[r2SCAN, at 300 K with vibrations] triclinic Ba31BrHO31 in P1: vibrationally corrected r²SCAN volume at 300 K = 21.85 A^3/atom
[r2SCAN, at 300 K with vibrations] cubic calcium scandate in Fd-3m: vibrationally corrected r²SCAN volume at 300 K = 13.46 A^3/atom; vs experiment: CaSc2O4 (Pnma): volume 11.80 Å³/atom (diffraction)
[r2SCAN, at 300 K with vibrations] trigonal CuO4ScZn2 in P-3m1: vibrationally corrected r²SCAN volume at 300 K = 12.35 A^3/atom
[r2SCAN+rVV10, at 300 K with vibrations] monoclinic CsCuS7Te in P21: vibrationally corrected r²SCAN volume at 300 K = 29.36 A^3/atom
[r2SCAN, at 300 K with vibrations] tetragonal LaOsRuSi2 in I-4m2: vibrationally corrected r²SCAN volume at 300 K = 18.07 A^3/atom
[r2SCAN, at 300 K with vibrations] InSi18As6 in P-31m: vibrationally corrected r²SCAN volume at 300 K = 23.20 A^3/atom
[r2SCAN+rVV10, at 300 K with vibrations] cubic Cl4Li2Mg in Fd-3m: vibrationally corrected r²SCAN volume at 300 K = 20.71 A^3/atom
[r2SCAN, at 300 K with vibrations] orthorhombic BiN12Ni11Zr36 in Pmm2: vibrationally corrected r²SCAN volume at 300 K = 16.55 A^3/atom
[r2SCAN, at 300 K with vibrations] rhombohedral Hf8In4N5 in R-3m: vibrationally corrected r²SCAN volume at 300 K = 16.17 A^3/atom
[r2SCAN, at 300 K with vibrations] rhombohedral GaNiSn in R-3m: vibrationally corrected r²SCAN volume at 300 K = 17.54 A^3/atom
[r2SCAN, at 300 K with vibrations] trigonal La2N9ReSrW2 in P3c1: vibrationally corrected r²SCAN volume at 300 K = 13.02 A^3/atom
[r2SCAN, at 300 K with vibrations] trigonal Au2B4NbTi2 in P-3: vibrationally corrected r²SCAN volume at 300 K = 11.92 A^3/atom
[r2SCAN, at 300 K with vibrations] tetragonal BBe2N4P in I-4: vibrationally corrected r²SCAN volume at 300 K = 7.31 A^3/atom
[r2SCAN+rVV10, at 300 K with vibrations] Ti5Fe2Ru8Sn2Si3 in C2/m: vibrationally corrected r²SCAN volume at 300 K = 13.71 A^3/atom
[r2SCAN, at 300 K with vibrations] orthorhombic N3TaTh in Pnma: vibrationally corrected r²SCAN volume at 300 K = 13.25 A^3/atom
[r2SCAN, at 300 K with vibrations] cubic IrMgNbZn in F-43m: vibrationally corrected r²SCAN volume at 300 K = 15.45 A^3/atom